{"compound": "lutetium(III) fluoride (LuF₃)", "space_group": "P3̄m1, no. 164", "system": "shear strain of +1.5% between the [11̄00] and [112̄0] directions", "method": "PBEsol", "average distance from each atom to its closest neighbor [angstrom]": 2.200, "minimum first-shell distance around Lu [angstrom]": 2.135, "distance from Lu to its farthest first-shell neighbor [angstrom]": 2.295}
{"compound": "Hf₃Ni₄Ge₄", "space_group": "Immm, no. 71", "method": "PBE", "ΔE_f [eV/atom]": -0.7}
{"compound": "AlGa₂N₃", "space_group": "P3m1, no. 156", "method": "LDA", "ΔE_f [eV/atom]": -1.1}
{"compound": "hafnium(IV) silicate (HfSiO₄)", "space_group": "F4̄3m, no. 216", "system": "1.5 GPa", "method": "PBE", "computed minimum direct band gap [eV]": 4.846}
{"compound": "Fe2CoPd2Ni", "space_group": "Amm2", "system": "-1.5% uniaxial strain along [010]", "method": "PBE", "distance from Fe to its farthest first-shell neighbor [angstrom]": 2.699, "avg. transverse strain ε_T [%]": 0.611}
{"compound": "YCd₃", "space_group": "Fm3̄m, no. 225", "system": "4 GPa", "method": "r²SCAN", "mean atomic volume [Å^3/atom]": 21, "measured": "YCd3 (Fm-3m) at ambient pressure: volume = 25.45 Å³/atom (diffraction)"}
{"compound": "silver indium disulfide (AgInS₂)", "space_group": "I4̄2d, no. 122", "system": "at the lattice parameters of AgInSe₂", "method": "PBE", "G_H [GPa]": 15.88, "E_VRH [GPa]": 38.97, "elastic stiffness c11 [GPa]": 37.94, "elastic stiffness c12 [GPa]": 15.09, "elastic stiffness c13 [GPa]": 16.87}
{"compound": "In₃AlN₄", "space_group": "Pm, no. 6", "system": "uniaxial [010] strain of -2.25%", "method": "PET-MAD-S 1.6 (machine-learned potential)", "mean atomic volume [Å^3/atom]": 14}
{"compound": "ZnFeO₂", "space_group": "P4/mmm, no. 123", "system": "at the lattice parameters of CdFeO₂", "method": "PBEsol", "computed band gap [eV]": 0.0}
{"compound": "CuAu-ordered Ga₂PAs", "method": "AM05", "mean atomic volume [Å^3/atom]": 21}
{"compound": "HfNbO₄", "space_group": "Pmn2₁, no. 31", "system": "at the lattice parameters of HfTiO₄", "method": "r²SCAN", "DOS near E_F (about ±0.4 eV) [states/eV per atom]": 0.386}
{"compound": "Rb₂InCuCl₆", "space_group": "Fm3̄m, no. 225", "system": "(001)-plane biaxial strain: -1.2%", "method": "r²SCAN", "mean atomic volume [Å^3/atom]": 26}
{"compound": "stannite-type copper manganese tin sulfide", "system": "uniaxial [100] strain of +0.75%", "method": "PBE", "DOS near E_F (about ±0.2 eV) [states/eV per atom]": 0.120, "spin polarization near E_F [%]": 18.22, "maximum site-projected spin moment [μB]": 3.953, "elastic strain energy [meV atom⁻¹]": 0.157, "measured": "Cu2MnSnS4 (I-42m): ordered moment = 4.28 μB (for Mn, at 2 K, by neutron diffraction, on a single crystal)"}
{"compound": "Sn₃SeTe₂", "space_group": "P3̄m1, no. 164", "system": "(0001)-plane biaxial strain: -0.75%", "method": "PBE", "elastic strain energy [meV atom⁻¹]": 0.818, "average in-plane normal stress (+ tensile, − compressive) [GPa]": -0.560}
{"compound": "W3Ni2Al4", "space_group": "C222", "method": "rev-vdW-DF2", "DOS near E_F (about ±0.2 eV) [states/eV per atom]": 0.738}
{"compound": "3C-SiC", "space_group": "F-43m", "system": "+3% uniaxial strain along [110], other dimensions held", "method": "PBE", "average distance from each atom to its closest neighbor [angstrom]": 1.902, "minimum first-shell distance around C [angstrom]": 1.902, "distance from C to its farthest first-shell neighbor [angstrom]": 1.929}